Calculated properties

According to DFT (PBEsol), the (130) surface of Ti2NbSn [Cmcm] has a workfunction of 4.05 eV.
At the r²SCAN+rVV10 level, Ca3N [P-3m1] shows a V/N of 27.6 Å3/atom.
According to r²SCAN+rVV10, RbZnSn3 [Cmcm, #63] has a calculated band gap Eg of 0.00 eV.
According to DFT (r2SCAN), the (012) TiSn4O10 surface [P-1, #2] has a surface formation energy of 1.34 J m⁻².
According to a photodiode's simulation (drift-diffusion from r²SCAN+rVV10 and HSE06, with an input set by hand), PbS2 (lead(IV) sulfide) [R-3m, #166] (wavelength: 355, thickness: 2000, diameter: 80, bias: 5, gap: HSE06, bands: semilocal, permittivity: 17) (remark: with an input set by hand) has a bandwidth (BW) as a photodiode of 4.57 GHz, a quantum efficiency η at λ = 355 nm of 100 %, a η × f_3dB of 4.57 GHz and a J_sat of 351.8 A/cm².
According to DFT (PBEsol), MnAl3 [I4/mmm, #139] has a maximum spin polarization of the phonon-limited current over all directions of 0.00 %, an abs(mean current spin polarization), e–ph scattering only of 0.00 % and a phonon-limited resistivity along the most conductive direction at 300 K of 27.40 uOhm cm.
According to DFT (r2SCAN), HfZr5N6 [C2/m, #12] has a magnetization M of 0.00 μB/atom.
According to hybrid DFT (HSE06), Sr3Y2Ge3O12 garnet has a calculated direct band gap of 5.06 eV, a calculated E_gap with SO coupling of 5.06 eV, a volumetric mass density of 5.01 g/cm^3 and a decomposition energy ΔEd (compound minus competing phases) of -38 meV per atom.
According to DFT (r2SCAN), CaLaAlO4 [I4mm, #107] has a magnetization M of 0.00 μB/atom.
According to DFT (r2SCAN), Ba2Si5N8 [Pmn21, #31] has an ion-clamped dielectric constant of 4.61, a lowest optical phonon frequency of 81 cm^-1, a highest zone-centre phonon wavenumber with the longitudinal-optical (LO) correction of 1169 cm^-1 and a Pekar factor 1/ε∞ − 1/ε_0 of 0.1301.
At the DFT (r2SCAN) level, the (201) surface of Zr2Mo2C3 [C2/m] shows a workfunction of 3.78 eV.
At the DFT (r2SCAN) level, quaternary Heusler VFeCoAl [F-43m, #216] shows a V/N of 11.8 Å3/atom.
According to DFT (r2SCAN), USi3 (uranium trisilicide) [Pm-3m, #221] has a shear modulus G of 97 GPa and a modulus of elasticity in tension of 230 GPa.
At the hybrid DFT (HSE06) level, Ca2GeO4 (calcium orthogermanate) [P21/c, #14] shows a calculated direct band gap of 5.54 eV and a calculated E_gap with SO coupling of 5.54 eV.
At the DFT (r2SCAN) level, the (010) surface of Mn5As4 [Cmc21] shows a workfunction of 4.23 eV.
At the Boltzmann equation in the hybrid HSE06 level, monoclinic aluminum niobate (temperature: 300) shows a HSE06-BTE ⟨κl⟩ at 300 K of 17.39 W/mK, a lattice thermal conductivity along the least conductive direction at 300 K (BTE, HSE06) of 15.04 W/mK, a lattice thermal conductivity anisotropy ratio κ_max/κ_min at 300 K (BTE, HSE06) of 1.45, an avg. phonon linewidth/frequency (300 K, BTE, HSE06) of 1.32 % and a coherence (tunnelling) conductivity normalised to total κL at 300 K (HSE06 + BTE) of 2.37 %. Experimentally, AlNbO4 (C2/m) has a thermal conductivity of 2 W/(m K) (polycrystal, 90.6% dense, 298 K, laser flash with DSC heat capacity).
At the Boltzmann equation in PET-MAD, on a structure that the potential relaxed and DFT didn't level, wurtzite-derived Mg2SbN3 [Cmc21, #36] (temperature: 300) shows a mean lattice thermal conductivity κL at 300 K (BTE, machine learning potential) of 42.05 W/mK, a largest eigenvalue of the κl tensor at 300 K (MLIP + BTE) of 47.22 W/mK, a lattice contribution to the thermal conductivity at 300 K, minimized over direction (Boltzmann equation, ML interatomic potential) of 36.39 W/mK, a lattice thermal conductivity anisotropy ratio κ_max/κ_min at 300 K (BTE, machine-learned potential) of 1.30, an isotropic average of κl at 300 K in the absence of isotopic disorder (MLFF-based Boltzmann transport calculation) of 43.68 W/mK and an average phonon linewidth-to-frequency ratio at 300 K from the Boltzmann transport equation with a machine-learned interatomic potential of 0.47 %.
At the DFT (r2SCAN) level, Ba2SrTi3O9 [Cmm2, #35] shows a volumetric mass density of 5.70 g/cm^3, a decomposition energy ΔEd (compound minus competing phases) of 6 meV per atom and a cohesive energy per atom of 6.45 eV/atom.
According to G₀W₀@r²SCAN, with spin-orbit coupling where it matters, at 300 K, LaLuO3 (lanthanum lutetium oxide) [Pnma, #62] has a m*_DOS (holes, G0W0) of 3.13 m0.
At the hybrid DFT (HSE06) level, dolomite calcium magnesium carbonate (temperature: 300) shows a lattice thermal conductivity along the most conductive direction at 300 K from the Boltzmann transport equation with HSE06 of 7.38 W/mK, a κL,avg (300 K, isotopically pure, BTE, HSE06) of 7.03 W/mK, a 4-phonon scattering normalised by total scattering for heat-transporting modes at 300 K (phonon Boltzmann equation, HSE06 hybrid DFT) of 14.5 %, a κ-weighted median phonon MFP (HSE06, BTE, 300 K) of 16.1 nm, a HSE06 lattice thermal conductivity in the a direction at 300 K from the phonon BTE of 7.38 W/mK and a lattice thermal conductivity along the b axis at 300 K from the Boltzmann transport equation with HSE06 of 7.38 W/mK. In the lab, it shows a thermal conductivity of 4.7 W/(m K) (dolomite, single crystal, in the basal plane, 298 K).
At the r²SCAN+DMFT at 600 K with no U on the anions, paramagnetic, at long wavelengths level, Ni2TiO4 (nickel orthotitanate) [Fd-3m, #227] shows a zero-frequency electronic refractive index n(0) within DMFT of 2.111.
At the PBEsol with the coupling to phonons level, Zr3Co3Tl [Cmcm] shows an electronic heat capacity coefficient γel of 19.42 mJ/(mol K²).
At the hybrid DFT (HSE06) level, Mg3SeS2 [P-3m1, #164] shows a V/N of 18.5 Å3/atom.
According to r²SCANh, SrIn2Se4 [Fddd] has a magnetization M of 0.00 μB/atom.